First-principles data

| Compound | Space group | System | observed | Functional | V/N [A^3/atom] |
|---|---|---|---|---|---|
| Mn₂PtGe | #123 | - | - | r2SCAN meta-GGA | 14.8 |
| Sr5P4 | Cmce | - | - | r2SCAN meta-GGA | 27.9 |
| V₂Be₃Si | #63 | - | - | r2SCAN meta-GGA | 10.2 |
| RbAuUSe₃ | #63 | - | - | r²SCAN+rVV10 | 28.0 |
| B2 PdAl | Pm-3m | no spin | - | DFT (PBE) | 14.6 |
| Rb₂KInCl₆ | #225 | - | - | r²SCAN+rVV10 | 31.3 |
| Cs₂AgCoCl₆ | #225 | - | - | r²SCAN+rVV10 | 24.7 |
| Ba₂TiSnO₆ | #225 | - | - | r²SCANh | 13.3 |
| CaMnF₆ | #148 | - | - | r²SCAN+U | 13.8 |
| Ag2Mo3O10 | Fmm2 | - | - | r2SCAN meta-GGA | 12.5 |
| VPO₃ | #163 | - | - | r²SCAN+U | 11.4 |
| Cs₂TiS₆ | #15 | - | - | r²SCAN+rVV10 | 28.4 |
| La₂Ni₉Zn₂Al₆ | #166 | - | - | r2SCAN meta-GGA | 14.2 |
| NaFe₂O₃ | #11 | - | NaFe2O3 (P-3m1): volume = 10.42 Å³/atom (diffraction) | r²SCAN+U | 10.6 |
| Fe₆PtAl | #166 | - | - | r2SCAN meta-GGA | 12.6 |
| BaMgMnBi₂ | #62 | - | - | r2SCAN meta-GGA | 32.2 |
| BeAl₂S₄ | #121 | - | - | r2SCAN meta-GGA | 19.2 |
| SrLaFeTcO₆ | #7 | - | - | r2SCAN meta-GGA | 12.3 |
| EuRhIn₂ | #63 | - | - | r2SCAN meta-GGA | 22.9 |
| Bi₂BrCl₅ | #1 | - | - | DFT (PBE) | 39.2 |
| KVCl₃ | #62 | - | - | r²SCAN+rVV10 | 24.0 |
| KCdAs | #194 | - | - | r2SCAN meta-GGA | 29.8 |
| K₂TlAc₃Se₆ | #12 | - | - | r²SCAN+rVV10 | 33.9 |
| Si₂O₃(OH)₂·2H₂O | #9 | - | - | r²SCAN+rVV10 | 12.0 |